Relaxed structures from a DFT study of La on Ge's site in GeSe2 (I-42d)

They can include metastable forms and reference structures, such as a clean host or a free molecule. Learned potentials proposed many of the starting structures, and made any amorphous part.

A periodic cell (Ge15LaSe32, charge -1), relaxed in r2SCAN+rVV10 with forces of up to 0.12 eV/Å left:
48
Lattice="-11.5864 0 0 0 -11.5864 0 -5.7932 -5.7932 9.6418" pbc="T T T"
La -10.742 -0.496 0.713
Se -4.398 -10.119 1.145
Se -9.871 -9.404 1.125
Se -7.251 -7.215 1.071
Se -1.434 -7.04 1.19
Se -4.384 -4.296 1.163
Se -10.229 -4.253 1.272
Se -7.245 -1.454 1.263
Se -1.65 -1.703 1.401
Ge -5.824 -8.637 2.334
Ge -11.477 -8.391 2.399
Ge -5.857 -2.985 2.463
Ge -11.869 -3.107 2.59
Se -12.914 -10.041 3.371
Se -4.294 -7.225 3.472
Se -7.326 -4.414 3.638
Se -10.329 -13.204 3.748
Se -4.428 -13.164 3.713
Se -7.237 -9.999 3.656
Se -10.178 -6.991 3.836
Se -13.074 -4.558 3.969
Ge -2.854 -8.735 4.622
Ge -8.698 -8.525 4.846
Ge -8.667 -14.51 4.913
Ge -2.989 -3.015 4.954
Se -4.289 -10.296 5.675
Se -12.967 -7.345 5.841
Se -10.12 -10.104 5.932
Se -7.213 -12.975 5.976
Se -13.086 -13.13 6.085
Se -7.219 -7.22 6.118
Se -4.404 -4.455 6.168
Se -9.99 -4.309 6.277
Ge -14.483 -11.533 7.131
Ge -14.507 -6.077 7.117
Ge -8.67 -11.519 7.16
Ge -8.464 -5.718 7.506
Se -15.859 -7.698 7.994
Se -15.979 -12.897 8.339
Se -7.263 -10.029 8.343
Se -10.111 -12.963 8.378
Se -13.063 -10.094 8.384
Se -10.124 -7.221 8.426
Se -13.226 -16.148 8.466
Se -6.959 -16.189 8.806
Ge -11.589 -11.54 9.562
Ge -5.812 -11.446 9.571
Ge -11.596 -5.836 9.626

A periodic cell (Ge15LaSe32, charge +1), relaxed in r2SCAN+rVV10 with forces of up to 0.14 eV/Å left:
48
Lattice="-11.5864 0 0 0 -11.5864 0 -5.7932 -5.7932 9.6418" pbc="T T T"
Ge -11.576 -5.621 0.031
Se -10.369 -9.325 0.878
Se -4.381 -10.22 1.041
Se -7.315 -7.273 1.008
Se -7.003 -1.771 1.03
Se -1.577 -6.9 1.24
Se -4.312 -4.475 1.21
Se -10.099 -4.264 1.322
La -9.633 -11.946 1.413
Se -0.968 -1.224 1.545
Ge -5.902 -8.769 2.174
Ge -11.799 -8.428 2.421
Ge -5.657 -3.068 2.518
Ge -11.662 -3.015 2.622
Se -7.429 -10.246 3.345
Se -4.503 -7.312 3.417
Se -4.295 -13.025 3.521
Se -13.164 -10.058 3.488
Se -7.207 -4.441 3.663
Se -13.092 -4.444 3.811
Se -10.401 -7.183 3.885
Se -10.193 -13.298 4.072
Ge -8.855 -8.786 4.647
Ge -3.033 -8.66 4.701
Ge -14.452 -14.397 4.838
Ge -8.456 -14.581 5.058
Se -7.24 -7.484 5.723
Se -10.136 -10.277 5.949
Se -13.077 -12.893 6.014
Se -4.436 -10.004 6.02
Se -13.286 -7.187 6.032
Se -4.456 -4.075 6.037
Se -7.051 -13.045 6.166
Se -9.878 -4.416 6.315
Ge -14.831 -5.781 7.104
Ge -8.61 -11.579 7.229
Ge -14.518 -11.415 7.175
Ge -8.489 -6.108 7.169
Se -12.973 -10.048 8.346
Se -10.121 -7.424 8.31
Se -5.077 -6.876 8.285
Se -10.11 -13.008 8.384
Se -15.905 -12.821 8.435
Se -7.256 -10.031 8.421
Se -6.687 -5.09 8.373
Se -13.407 -16.214 8.694
Ge -11.523 -5.927 9.474
Ge -11.605 -11.582 9.551

A periodic cell (Ge15LaSe32, charge +1, atomic moments summing to 1.3 μB), relaxed in r2SCAN+rVV10:
48
Lattice="-11.5864 0 0 0 -11.5864 0 -5.7932 -5.7932 9.6418" pbc="T T T"
Ge -0.041 -5.598 0.005
Se -10.497 -9.392 0.731
Se -7.295 -7.283 1.019
Se -4.294 -10.208 1.051
Se -6.957 -1.756 1.084
La -9.585 -11.954 1.298
Se -1.583 -6.871 1.271
Se -4.298 -4.479 1.27
Se -10.18 -4.209 1.31
Se -1.055 -1.031 1.501
Ge -5.858 -8.783 2.163
Ge -11.744 -8.406 2.376
Ge -11.755 -2.94 2.543
Ge -5.645 -3.071 2.578
Se -7.417 -10.242 3.312
Se -4.489 -7.334 3.441
Se -13.068 -10.024 3.513
Se -4.339 -13.037 3.666
Se -10.244 -7.146 3.714
Se -7.243 -4.409 3.691
Se -13.168 -4.375 3.761
Se -10.265 -13.219 3.988
Ge -8.783 -8.745 4.626
Ge -2.985 -8.657 4.712
Ge -8.566 -14.557 5.034
Ge -14.514 -14.428 4.969
Se -7.232 -7.424 5.79
Se -10.134 -10.205 5.915
Se -4.392 -10.092 5.923
Se -13.149 -7.182 5.908
Se -13.063 -12.981 6.131
Se -4.436 -4.249 6.147
Se -7.14 -13.037 6.151
Se -9.994 -4.437 6.22
Ge -8.647 -11.522 7.223
Ge -14.501 -11.421 7.192
Ge -8.595 -6.094 7.2
Ge -14.673 -5.904 7.171
Se -10.25 -7.463 8.221
Se -16.239 -7.222 8.278
Se -10.134 -12.951 8.385
Se -15.954 -12.8 8.418
Se -13.016 -10.028 8.399
Se -7.263 -9.978 8.389
Se -6.948 -5.199 8.627
Se -13.296 -16.203 8.684
Ge -11.466 -5.927 9.514
Ge -11.614 -11.544 9.591

A periodic cell (Ge31LaSe64, charge +1), relaxed in r2SCAN+rVV10:
96
Lattice="0 -11.5864 -9.6418 -11.5864 0 -9.6418 11.5864 0 -9.6418" pbc="T T T"
Se -1.473 -10.025 -25.238
Ge 2.771 -8.663 -24.067
Ge -2.932 -8.626 -24.008
Se 1.473 -10.185 -22.799
Se -4.381 -10.1 -22.845
Se -1.506 -7.196 -22.765
Ge -2.904 -11.549 -21.7
Ge 2.855 -5.794 -21.71
Ge -2.941 -5.747 -21.58
Se 4.473 -10.2 -20.488
Se -1.471 -10.153 -20.438
Se -4.354 -7.216 -20.374
Se 1.417 -7.176 -20.442
Se -1.499 -4.267 -20.397
Se -7.679 -10.311 -20.21
Ge -5.805 -5.799 -19.161
Ge 0.013 -5.69 -19.25
Se -10.196 -9.261 -18.18
Se -4.466 -10.202 -18.09
Se 7.393 -10.18 -18.103
Se 1.459 -10.134 -18.122
Se 4.432 -7.3 -18.132
Se -7.312 -7.249 -18.035
Se -1.403 -7.157 -18.034
Se 1.437 -4.227 -18.01
La 1.854 -0.378 -17.955
Se -4.355 -4.377 -17.947
Se -1.04 -1.194 -17.811
Ge -5.919 -8.762 -16.871
Ge 0.049 -8.66 -16.914
Ge 5.929 -8.712 -16.946
Ge 5.879 -3.135 -16.878
Ge -5.796 -2.888 -16.809
Ge 11.443 -8.406 -16.711
Ge -0.138 -2.975 -16.714
Se -1.449 -10.141 -15.806
Se 4.428 -10.111 -15.759
Se 1.526 -7.186 -15.778
Se -7.408 -10.184 -15.66
Se 7.26 -7.223 -15.672
Se 4.333 -4.462 -15.701
Se -4.449 -7.384 -15.622
Se -7.267 -4.322 -15.611
Se -4.37 -1.449 -15.591
Se -1.516 -4.45 -15.524
Se -10.326 -7.083 -15.304
Se 1.356 -1.636 -15.295
Ge 3.043 -8.584 -14.599
Ge -2.879 -8.778 -14.502
Ge 8.631 -3.034 -14.541
Ge -2.948 -2.921 -14.413
Ge 3.097 -2.958 -14.343
Se 1.445 -9.936 -13.514
Se -7.3 -7.251 -13.274
Se -1.436 -7.345 -13.301
Se -4.362 -4.425 -13.263
Se -4.194 -10.254 -13.192
Se 4.458 -7.281 -13.219
Se 1.595 -4.378 -13.229
Se 7.194 -4.377 -13.225
Se -1.496 -1.461 -13.222
Se -7.408 -1.401 -13.196
Se 4.493 -1.446 -13.189
Se -10.177 -4.216 -13.123
Ge 2.623 -11.509 -12.243
Ge -2.871 -5.864 -12.118
Ge 2.984 -5.846 -12.031
Ge 2.977 -0.034 -12.011
Se -0.817 -10.696 -10.972
Se -4.332 -7.316 -10.958
Se 1.395 -7.251 -11.01
Se -4.416 -1.427 -10.967
Se -7.228 -4.412 -10.887
Se -1.439 -4.392 -10.946
Se 4.357 -4.382 -10.769
Se 1.497 -1.466 -10.831
Se 7.457 -1.503 -10.795
Ge -5.752 -5.873 -9.741
Ge -0.018 -5.83 -9.7
Ge -5.839 -0.035 -9.726
Ge 0.022 -0.023 -9.657
Ge 5.957 -0.048 -9.662
Se -7.092 -1.766 -8.652
Se -4.272 -4.451 -8.541
Se 1.435 -4.41 -8.477
Se -1.437 -1.488 -8.493
Se 4.444 -1.437 -8.466
Se -1.573 -7.09 -8.432
Ge -0.029 -2.972 -7.294
Se -1.501 -4.427 -6.13
Se -4.402 -1.571 -6.089
Se 1.42 -1.493 -6.124
Ge 2.825 -2.89 -4.837
Se -1.44 -1.576 -3.894
Ge -2.691 -0.151 -2.484
Se 0.712 -0.948 -1.465

A periodic cell (Ge15LaSe32, atomic moments summing to 0.7 μB), relaxed in r2SCAN+rVV10:
48
Lattice="-11.5864 0 0 0 -11.5864 0 -5.7932 -5.7932 9.6418" pbc="T T T"
Ge -11.6 -5.67 0.053
Se -10.423 -9.323 0.94
Se -6.95 -1.655 0.866
Se -4.336 -10.222 1.033
Se -7.286 -7.284 1.034
Se -4.34 -4.48 1.217
Se -1.606 -6.918 1.288
Se -10.131 -4.285 1.318
La -9.584 -11.936 1.403
Se -12.521 -1.175 1.587
Ge -5.818 -8.786 2.146
Ge -5.742 -2.988 2.394
Ge -11.829 -8.436 2.504
Ge -11.665 -3.003 2.627
Se -7.395 -10.243 3.314
Se -4.319 -13.01 3.438
Se -4.466 -7.295 3.435
Se -13.168 -10.055 3.622
Se -7.255 -4.394 3.578
Se -13.12 -4.422 3.792
Se -10.391 -7.172 3.918
Se -10.194 -13.32 4.097
Ge -8.809 -8.782 4.617
Ge -2.949 -14.4 4.791
Ge -3.041 -8.623 4.781
Ge -8.493 -3.056 5.085
Se -7.176 -7.455 5.631
Se -10.082 -10.295 5.907
Se -4.551 -4.14 5.886
Se -13.147 -12.938 6.017
Se -4.472 -9.974 6.075
Se -13.314 -7.125 6.112
Se -7.06 -13.138 6.223
Se -9.876 -4.519 6.361
Ge -14.873 -5.681 7.148
Ge -8.606 -11.611 7.22
Ge -14.556 -11.425 7.18
Ge -8.416 -6.197 7.194
Se -12.988 -10.063 8.327
Se -5.082 -6.865 8.281
Se -10.133 -13.011 8.375
Se -7.249 -10.072 8.415
Se -6.653 -5.071 8.352
Se -15.896 -12.853 8.472
Se -9.721 -7.561 8.557
Se -13.691 -16.087 8.802
Ge -11.411 -5.835 9.149
Ge -11.62 -11.578 9.546

A periodic cell (Ge15LaSe32, charge +1), relaxed in HSE06:
48
Lattice="-11.5864 0 0 0 -11.5864 0 -5.7932 -5.7932 9.6418" pbc="T T T"
Ge -11.584 -5.626 0.025
Se -10.373 -9.328 0.862
Se -7.307 -7.274 0.997
Se -7 -1.771 1.016
Se -4.413 -10.215 1.052
Se -4.319 -4.491 1.212
Se -1.568 -6.89 1.254
Se -10.12 -4.283 1.324
La -9.642 -11.952 1.407
Se -12.512 -1.204 1.55
Ge -5.912 -8.76 2.18
Ge -11.785 -8.417 2.418
Ge -5.66 -3.073 2.503
Ge -11.656 -3.019 2.616
Se -7.442 -10.213 3.34
Se -4.507 -7.322 3.429
Se -4.292 -13.049 3.516
Se -13.151 -10.03 3.494
Se -7.216 -4.413 3.656
Se -13.088 -4.422 3.821
Se -10.384 -7.182 3.874
Se -10.201 -13.298 4.059
Ge -8.858 -8.782 4.656
Ge -3.043 -8.667 4.709
Ge -14.453 -14.396 4.847
Ge -8.466 -14.566 5.051
Se -7.237 -7.498 5.74
Se -10.123 -10.288 5.947
Se -13.077 -12.897 6.02
Se -4.433 -10.036 6.002
Se -13.31 -7.199 6.043
Se -4.448 -4.082 6.045
Se -7.068 -13.047 6.173
Se -9.853 -4.415 6.316
Ge -14.835 -5.782 7.105
Ge -8.607 -11.578 7.234
Ge -14.522 -11.426 7.17
Ge -8.462 -6.098 7.173
Se -12.98 -10.074 8.35
Se -10.113 -7.387 8.306
Se -5.074 -6.863 8.281
Se -10.109 -13 8.38
Se -15.92 -12.821 8.427
Se -7.246 -10.037 8.406
Se -6.655 -5.101 8.389
Se -13.432 -16.237 8.71
Ge -11.604 -11.587 9.549
Ge -11.535 -5.921 9.472

A periodic cell (Ge15LaSe32, charge +1), relaxed in DD-RSH-CAM:
48
Lattice="-11.5864 0 0 0 -11.5864 0 -5.7932 -5.7932 9.6418" pbc="T T T"
Ge -11.586 -5.626 0.016
Se -10.373 -9.325 0.866
Se -7.3 -7.274 0.994
Se -6.999 -1.769 1.014
Se -4.423 -10.215 1.052
Se -4.328 -4.492 1.214
Se -1.556 -6.889 1.258
Se -10.131 -4.288 1.324
La -9.64 -11.95 1.411
Se -12.511 -1.208 1.554
Ge -5.912 -8.758 2.183
Ge -11.781 -8.418 2.422
Ge -5.663 -3.07 2.502
Ge -11.656 -3.02 2.62
Se -7.443 -10.209 3.338
Se -4.508 -7.322 3.43
Se -4.292 -13.053 3.514
Se -13.151 -10.027 3.495
Se -7.215 -4.411 3.654
Se -13.087 -4.418 3.825
Se -10.385 -7.18 3.876
Se -10.201 -13.301 4.059
Ge -8.859 -8.781 4.651
Ge -3.045 -8.668 4.705
Ge -14.453 -14.394 4.846
Ge -8.465 -14.566 5.048
Se -7.244 -7.501 5.743
Se -10.112 -10.288 5.947
Se -13.083 -12.896 6.02
Se -4.427 -10.037 6.001
Se -13.32 -7.2 6.041
Se -4.443 -4.081 6.045
Se -7.078 -13.047 6.174
Se -9.844 -4.414 6.317
Ge -14.834 -5.779 7.106
Ge -8.607 -11.577 7.241
Ge -14.522 -11.426 7.174
Ge -8.461 -6.1 7.174
Se -10.11 -7.387 8.306
Se -5.074 -6.856 8.277
Se -10.109 -13.002 8.38
Se -15.92 -12.822 8.425
Se -12.98 -10.078 8.351
Se -7.246 -10.032 8.403
Se -6.653 -5.105 8.384
Se -13.43 -16.242 8.71
Ge -11.601 -11.588 9.545
Ge -11.534 -5.924 9.469
